formula	symmetry	functional	volume [Å³ per atom]	expt.
Na3ScCl6	P21/c	r²SCAN	23.5	-
ThPa2U	I4/mmm, #139	r²SCAN	25.9	-
Cs3TaTe4	I-43m, #217	r2SCAN+rVV10	46.8	-
LiAc2FeO6	Fm-3m	r2SCAN+U	11.8	-
caesium hexafluorobismuthate	R-3, #148	HSE06	20.5	volume = 18.78 Å³/atom (diffraction)
scandium oxide fluoride	I41md, #109	HSE06	13.9	ScOF (P21/c): volume = 11.46 Å³/atom (diffraction)
Ra2BiNbO6	Cm, #8	HSE06	16.7	-
SrPdCd2	Cmcm, #63	r²SCAN	24.1	-
MnNi2Be2	I4mm, #107	r2SCAN+rVV10	9.7	-
NbNS4	P-1, #2	r2SCAN+rVV10	22.5	-
Li7VO4F4	F-43m, #216	r²SCAN	10.2	-
MnFeO3	Pna21, #33	r2SCAN+U	10.0	-
Ti4Ga	I4/m, #87	r²SCAN	16.6	-
KMnO2	Pmn21, #31	PBE0	13.4	-
Ti2TaZnC2	P63/mmc, #194	r²SCAN	12.9	-
SrMgZnN2	Pnma, #62	HSEsol	13.1	-
U3CS	Cmcm	r²SCAN	18.3	-
Mg2Ir6B	Fm-3m, #225	PBE	14.2	-
CaFe3O6	R3, #146	r2SCAN+U	10.6	-
HfRuRh2	P3121	r²SCAN	15.1	-
CsAg2TaS4	I-42m	r2SCAN+rVV10	26.0	-
LuPb3	Pmmn, #59	r²SCAN	28.3	-
Ca3AsCl3	Pm-3m, #221	r2SCAN+rVV10	26.7	-
MnAsTe	P21/c, #14	r²SCAN	23.8	-